crystal  symmetry  system  experimental value  method  volume [Å³ per atom]
monoclinic zirconium oxide  P2_1/c, monoclinic  -1.6% biaxial strain in the (100) plane  unstrained ZrO2 (P21/c): volume 11.88 Å³/atom (diffraction)  PET-MAD-S 1.6 (machine-learned potential)  12